Simulation summary

When Ba2TeO5 (space group P4/mmm) is calculated with hybrid DFT (HSE06), the mean atomic volume is 17.8 Å³/atom. When BaZn2P2 (space group Pnma) is calculated with r²SCAN+rVV10, the mean atomic volume is 20.9 Å³/atom. In experiments on BaZn2P2 (I4/mmm), the volume is 21.37 Å³/atom (diffraction). When PdPtGa4 (space group P4/mmm) is calculated with DFT (r2SCAN), the mean atomic volume is 17.4 Å³/atom. When InSnCl3 (space group R3c) is calculated with r²SCAN+rVV10, the mean atomic volume is 29.5 Å³/atom. We ran hybrid DFT (HSE06) on Cu4MgS3 (space group P-43m) and found that its mean atomic volume is 15.7 Å³/atom. When Li3Sn (space group R-3m) is calculated with DFT (r2SCAN), the mean atomic volume is 17.9 Å³/atom. We ran r²SCAN+rVV10 on Sb4O5Br2 (space group P21/c) and found that its mean atomic volume is 20.5 Å³/atom. In experiments on Sb4O5Br2 (P21/c), the volume is 20.61 Å³/atom (293 K, diffraction). When LiAlF4 (space group I-4m2) is calculated with DFT (r2SCAN), the mean atomic volume is 11.0 Å³/atom. We ran rev-vdW-DF2 on TiNbS6 (space group Pm) and found that its mean atomic volume is 18.2 Å³/atom. When HgSnCl3 (space group C2/m) is calculated with r²SCAN+rVV10, the mean atomic volume is 26.9 Å³/atom. When Na2Pd4TlIn (space group P4/mmm) is calculated with DFT (r2SCAN), the mean atomic volume is 17.4 Å³/atom. We ran r²SCAN+rVV10 on PbSnTe2 (space group R-3m) and found that its mean atomic volume is 33.1 Å³/atom. We ran DFT (r2SCAN) on LiRuAl2 (space group Fm-3m) and found that its mean atomic volume is 13.4 Å³/atom. We ran optB86b-vdW on 2H-tungsten diselenide (space group P63/mmc) and found that its mean atomic volume is 20.6 Å³/atom. In the lab, it shows a volume of 20.15 Å³/atom (diffraction). We ran DFT (r2SCAN) on Nb4SiTe4 (space group Pbam) and found that its mean atomic volume is 28.1 Å³/atom. When NbAsO4 (space group C2/c) is calculated with DFT (r2SCAN), the mean atomic volume is 13.2 Å³/atom.